First-principles data

- HCdOBr in P63mc: HSE06@PBE calculated electronic band gap 2.78 eV
- CoCuAl2 in P4/mmm: DFT (PBEsol) calculated electronic band gap 0.00 eV
- As1 Ba1 I1 Sn1 in Pmm2, orthorhombic: PW91 (remark: doubtful: it includes the strain energy of another functional's geometry) E_form -0.70 eV atom⁻¹
- Hf1 S2, nanosheet, bilayer, parallel stacking, S over S: HSE06@PBE calculated minimum direct band gap 2.945 eV
- Al1 As1 N1 Sb1 in P3m1, trigonal: MACE-MPA-0 (machine-learned potential) GH 18.01 GPa, Young's modulus E in the Hill approximation 49.79 GPa, c11 115.9 GPa, c12 81.19 GPa, c13 35.22 GPa, c33 108.9 GPa
- S1 Se1 Sn1, nanosheet, 2L, θ = 180°, S atop Se: PBE+D3(BJ) (remark: doubtful) E_vac − E_CBM 5.07 eV
- BaSrCl4 in Pmmn, 2 + 2 superlattice: DFT (PBE) CBM effective mass 0.40 m_0
- Fe1 Ni2 in P-6m2, hexagonal: r2SCAN meta-GGA net magnetic moment μ 1.37 Bohr magnetons per atom [experimental value: Fe1 Ni2 (alloy, Fm-3m): saturation moment per atom 1.444 μB (2 K, SQUID)]
- Hg2Zn2TeSSe2 in R3m, 1 + 1 superlattice: SevenNet-l3i5 (machine-learned potential) atomic volume 27.6 A^3/atom
- Cr1 V1 in P4/mmm, tetragonal, 3:3 superlattice: DFT-LDA atomic volume 11.7 A^3/atom
- Mo1 S1 Se1, nanosheet: PBE+D3(BJ) (remark: doubtful) ionization potential (IP) 5.97 eV
- CdCl2, sheet, two layers, parallel, Cl over a deeper Cl: HSE03 calculated minimum direct band gap 4.924 eV